First-principles data

Mo3V2W2 in C2/m, monoclinic; r²SCAN; V/N: 15 Å³ per atom
cubic B7ClCr3O13 boracite; r2SCAN+U; V/N: 9 Å³ per atom; vs experiment: volume 9.30 Å³/atom (diffraction)
Ga11LaO20Sr2 in Cm, monoclinic; r²SCAN; V/N: 13 Å³ per atom
BaSrPb2I8 in P2/m; r2SCAN+rVV10; V/N: 46 Å³ per atom